LDA run on MnFe2Al in Fm-3m (remark: not the ground state) finished: lowest optical-branch frequency at the BZ center (negative for an imaginary mode) = 241.9 cm^-1
HSE06 run on Au2Cu2SnSb in I4mm, +2% (001) biaxial strain, out-of-plane dimension fixed (remark: doubtful) finished: strain energy = 8.584 meV/atom
HISS run on YScCSe in P-6m2 finished: B0 = 118 GPa
r²SCAN run on VMo2 in P-3m1 finished: length of lattice vector a = 4.356 Å, c-axis lattice parameter = 2.701 Å, density ρ = 9.087 g/cm3, mean nearest-neighbour (NN) spacing = 2.668 Å
GGA-PBEsol run on ordered Cs0.5RbNa1.5P in R-3m finished: B0 = 13 GPa
r²SCAN run on CaY2InS in P4/mmm (remark: without LO-TO splitting) finished: highest phonon wavenumber at q = 0 (without LO–TO splitting) = 433 cm^-1
WC run on Ta2WVP4 in P-6m2 finished: density of states within about 0.2 eV of the Fermi energy = 0.365 states/eV per atom
r2SCAN+D3(BJ) run on CdI2-type VI2 in P-3m1 (remark: without LO-TO splitting) finished: highest phonon wavenumber at q = 0 (without LO–TO splitting) = 208 cm^-1
r²SCAN run on Ta4W5 in P-3m1 finished: length of lattice vector a = 4.551 Å, c-axis lattice parameter = 8.366 Å, density ρ = 18.18 g/cm3, mean nearest-neighbour (NN) spacing = 2.739 Å
revTPSS run on BaSi2 in P6/mmm finished: theoretical band gap Eg = 0.00 eV; vs observed: BaSi2 (Pnma): band gap = 1.24 eV (diffuse reflectance)
PET-MAD-S 1.6 (machine-learned potential) run on Sr2RhZn in Amm2 finished: E_form = -0.34 eV atom⁻¹
GGA-PBEsol run on Mg2PtAg in Cmmm (remark: doubtful: it relaxed to a cell whose proportions differ from the given one's by over 8%; without LO-TO splitting) finished: highest phonon wavenumber at q = 0 (without LO–TO splitting) = 282 cm^-1